delafossite CuAlO₂ [#166], -2% (112̄0) biaxial strain by r²SCAN → lattice constant c 16.63 Å, density 5.287 g/cm³, mean distance to the nearest neighbour 1.839 Å, shortest distance from Cu to its first shell of neighbours 1.830 Å, longest distance from Cu to its first shell of neighbours 1.830 Å, strain normal to the (11-20) plane 1.176 % [observed: unstrained CuAlO2 (delafossite, R-3m): density 5.06 g/cm³; unstrained CuAlO2 (rhombohedral, R-3m): a = 2.864, c = 16.95 Å]
zinc-blende CdTe, strained +4.5% in shear between [001] and [110] by r²SCAN (remark: without LO-TO splitting) → highest zone-center phonon frequency 137 cm⁻¹ [observed: unstrained CdTe (F-43m): highest zone-centre phonon 141 cm⁻¹ (Raman scattering)]
La₄Al₄SeS [#12] by LDA (VWN) → calculated band gap 0.00 eV
Sr₂Fe₂OSe₂F₂ [#139], under an applied pressure of 12 GPa by r²SCAN → lattice constant a 3.990 Å, lattice constant c 17.13 Å, density 6.075 g/cm³, mean distance to the nearest neighbour 2.316 Å, shortest distance from Sr to its first shell of neighbours 2.400 Å, longest distance from Sr to its first shell of neighbours 2.400 Å
LaYO3 [P-3m1], -1% uniaxial strain along [0001] by PBEsol → energy relative to the unstrained cell 0.552 meV/atom, uniaxial stress, positive in tension -1.071 GPa
Au₂AgSn [#123] by r²SCAN → lattice constant a 3.659 Å, lattice constant c 5.779 Å, density 13.32 g/cm³, mean distance to the nearest neighbour 2.848 Å
Sr₄SnTe₅ [#166] by HSE06 → mean electron effective mass 0.27 electron masses
chalcopyrite CuGaTe₂ [#122], +1.5% uniaxial deformation along [001] by HSE06 → calculated smallest direct gap 1.300 eV, energy relative to the unstrained cell 0.942 meV/atom, uniaxial stress, positive in tension 0.733 GPa [observed: unstrained CuGaTe2 (chalcopyrite, I-42d): band gap 1.23 eV]